WC predicts that RbNa2Bi (Fm-3m) has a longitudinal sound velocity v_l (polycrystalline) of 2.701 km s⁻¹, a transverse wave speed c_T in a polycrystalline solid of 1.617 km s⁻¹ and a Debye temperature Θ_D from the average sound velocity of 167.6 K.

MS-PBEl predicts that SnSiS2Se2 (C2/m, no. 12) (remark: doubtful: the gap is so narrow that the bands may be crossed or inverted) has a computed E_gap of 0.1 eV.

PET-OMat-S (machine-learned potential) gives NiRu4V5 (P4/mmm, no. 123) a softest optical mode frequency at q = 0 (negative if unstable) of 64.90 cm-1.

r2SCAN+D3(BJ) gives Sb3Ga3N5As (P3m1, no. 156) (-0.5% (0001) biaxial strain) an a of 3.227 angstrom, a cell parameter along the c axis of 23.00 angstrom, a density of 5.759 g/cm³, a nearest-neighbor distance averaged over all atoms of 2.039 angstrom, a d_min(Sb–first shell) of 2.130 angstrom and a first-shell Sb bond distance (max.) of 2.244 angstrom.

HSE06 predicts that CrVCa2F10 (P-1, no. 2) (at 6 GPa) has a volume per atom of 13 A^3/atom.

LDA predicts that In5Pd4Fe (P4/mmm, no. 123) has a computed E_gap of 0.0 eV.

MACE-MPA-0 (machine-learned potential) predicts that Si5C2Ge3 (R3m, no. 160) has a VRH shear modulus G of 32.20 GPa, a Hill Young's modulus E_H of 85.01 GPa, an elastic constant C11 of 95.89 GPa, an elastic constant C12 of 48.68 GPa, an elastic constant C13 of 66.53 GPa and an elastic constant C33 of 212.6 GPa.

r2SCAN+D3(BJ) gives C8H6N2O2Se4 (P-1, no. 2) (+1.6% biaxial (100) strain at constant perpendicular cell length) (remark: doubtful) an electron effective mass of 0.77 m_e.

HSE06 predicts that cubic perovskite PTO has an absorption edge at α = 10 μm⁻¹ of 3.822 eV, a R at 589 nm of 21.52 %, a refractive index at a wavelength of 589 nm of 2.731, a 589 nm extinction coefficient of 0.000, a refractive index at a wavelength of 193 nm of 2.654 and a 193 nm extinction coefficient of 1.629. As measured, PbTiO3 (P4mm) has a refractive index of 2.668 (ceramic, at 633 nm, 300 K, ellipsometry).

HSE06 predicts that TiMnCl6 (R-3, no. 148) (shear strain of +1.12% between the [11-20] and [0001] directions) has a nearest-neighbor distance averaged over all atoms of 2.364 angstrom, a d_min(Ti–first shell) of 2.338 angstrom and a first-shell Ti bond distance (max.) of 2.341 angstrom.

PBEsol gives SnGe2 (C222_1, no. 20) a VRH shear modulus G of 35.83 GPa, a Hill Young's modulus E_H of 87.07 GPa, a Poisson's ratio from the Hill-averaged bulk and shear moduli of 0.215, an empirical-model Hv of 5.410 GPa, a longitudinal sound velocity v_l (polycrystalline) of 3.979 km s⁻¹ and a transverse wave speed c_T in a polycrystalline solid of 2.397 km s⁻¹.

CHGNet 0.3.0 (machine-learned potential) predicts that CdRbCl2Br (P4/mmm, no. 123) (+1% [001] uniaxial strain) has a volume per atom of 32 A^3/atom.

r2SCAN gives AlCo4Ti5 (P4/mmm, no. 123) (-3% (110) biaxial strain) a spin polarization near the Fermi level of 46.62 % and a largest atomic spin magnetic moment of 1.263 μ_B.

PBEsol+D3 predicts that Mg3Cd3S4Se2 (P3m1) (+3% biaxial strain in the (0001) plane, other dimensions held) has a harmonic mean of the directional hole effective masses of 0.486 m_e.

HSE06 predicts that SrB2O4 (strontium metaborate) (Cccm, no. 66) (constrained to the CaB2O4 lattice) has a computed E_gap of 7.6 eV.

HSE06 predicts that rhombohedral aluminum carbide has an electron effective mass of 0.34 m_e.